Within HSE06 hybrid DFT, RhAu2Zn3 (P4/mmm, No. 123) is found to have a volume of 15.1 Å³ per atom. LaScPS (R3m, No. 160) was studied in PET-OMAD-S (machine-learned potential), where its volume equals 21.5 Å³ per atom. Y2NiSi (Amm2, No. 38) was studied in r2SCAN meta-GGA, where its volume equals 21.4 Å³ per atom. L10 PdCd was studied in DFT (PBEsol), where its volume equals 16.5 Å³ per atom. Experimentally, it has a volume of 16.64 Å³/atom (diffraction). CsRbCd2P2 (P4mm) (+0.8% biaxial strain in the (001) plane) was studied in rev-vdW-DF2, where its volume equals 29.3 Å³ per atom. Within DFT (PBEsol), Ca2N2F (C2/c, No. 15) ((001) plane strained biaxially by -2%) is found to have a volume of 14.1 Å³ per atom. Within DFT (PBEsol), Ni2ZrTiO6 (R3) is found to have a volume of 10.4 Å³ per atom. Within DFT (PBEsol), CoCuPd8 (Cmmm, No. 65) (at 3 GPa) is found to have a volume of 13.7 Å³ per atom. Ru2Co2Ni (P2/m, No. 10) was studied in DFT (PBEsol), where its volume equals 11.8 Å³ per atom. Within r2SCAN+rVV10, Rb2TiCl4Br2 (I4/mmm) is found to have a volume of 28.2 Å³ per atom. Within HSE06 hybrid DFT, Mg2TiNbO6 (R3) is found to have a volume of 10.7 Å³ per atom. Within PET-OMat-S (machine-learned potential), Be2ZnSe3 (Cc, No. 9) ((001) plane strained biaxially by +1.2%) is found to have a volume of 19.6 Å³ per atom. KZnP (P63/mmc) was studied in SCAN, where its volume equals 23.9 Å³ per atom. In the lab, it shows a volume of 24.48 Å³/atom (diffraction). GeSi5 (Imm2) (+1% uniaxial strain along [001]) was studied in Tersoff (force field), where its volume equals 20.5 Å³ per atom. Within PET-OMAD-S+D3(BJ) (machine-learned potential), W3MoO8 (Pmm2, No. 25) is found to have a volume of 11.3 Å³ per atom. Within r2SCAN meta-GGA, BaMnNiAs2 (F222, No. 22) (remark: doubtful) is found to have a volume of 21.4 Å³ per atom. AlB2P3 (P3m1) (at 7.5 GPa) was studied in DFT (PBEsol), where its volume equals 13.4 Å³ per atom. AgSi2P3 (Imm2, No. 44) was studied in vdW-DF-cx, where its volume equals 19.7 Å³ per atom. Ti4C2SSe (P-6m2, No. 187) was studied in HSE06 hybrid DFT, where its volume equals 12.7 Å³ per atom. Sr2Pd2Au2SiGe3 (C2) was studied in DFT-LDA, where its volume equals 19.4 Å³ per atom. TiNi3In2 (P4/mmm, No. 123) was studied in DFT-LDA, where its volume equals 13.9 Å³ per atom. Within vdW-DF2, Sc2Ga2InN5 (Immm, No. 71) is found to have a volume of 11.9 Å³ per atom. Within r2SCAN meta-GGA, Cs2NaMoF6 (Fm-3m, No. 225) is found to have a volume of 17.2 Å³ per atom. AuCdI3 (C2/m, No. 12) was studied in HSE06+D3(BJ), where its volume equals 33.1 Å³ per atom.